Simulation summary

- TaWS2Se2 (Cm), free-standing 2D crystal, 1 layer: LDA (remark: doubtful: it includes the strain energy of another functional's geometry) E_form -0.84 eV atom⁻¹
- LiNbO3-type MgTiO3 (R3c): PBEsol ΘD (elastic) 712.7 K [experiment: MgTiO3 (R-3): Debye temperature = 687 K (from elastic constants, from the density and sound velocities measured by Liebermann)]
- MgZnO2 (Cmmm): rigid-ion Morse (force field) E_mix (ref. ZnO and MgO, both P42/mnm) -0.425 meV per atom
- PdPtCd4MgZn (Fmm2): PBEsol (remark: doubtful: it includes the strain energy of another functional's geometry) E_mix (ref. PdPtCd4Zn2 and PdPtCd4Mg2, both Pmm2) -3.808 meV per atom
- Pd6SiGe2 (P-6): PET-OMat-S (machine-learned potential) E_form -0.58 eV atom⁻¹
- SnGeSeTe (Amm2): PBEsol E_form -0.24 eV atom⁻¹
- LaOI (P4/nmm), V_O⁰, 24-atom cell, from the pure elements: PBEsol defect formation enthalpy ΔHf 6.60 eV
- Ga2SeS, V_Ga⁰ (next to 1 Ga and 3 Se) in a sheet, 36-atom cell, from the pure elements: PBE defect formation enthalpy ΔHf 2.42 eV
- ThPb (R-3m): MACE-MPA-0 (machine-learned potential) E_form -0.20 eV atom⁻¹
- TaW2Mo2N5 (P-6m2), vanadium atom occupying a W lattice site, 1 in 8: PBE average DOS within approximately ±0.4 eV of the Fermi level 0.502 states/eV per atom
- InGaO3 (R-3), (10-11) facet, 8.6 Å film: r²SCAN conduction band minimum below the vacuum level 4.97 eV
- ZrSSe (R3m), free-standing 2D crystal, 1 layer: LDA (remark: doubtful) ionization potential 6.71 eV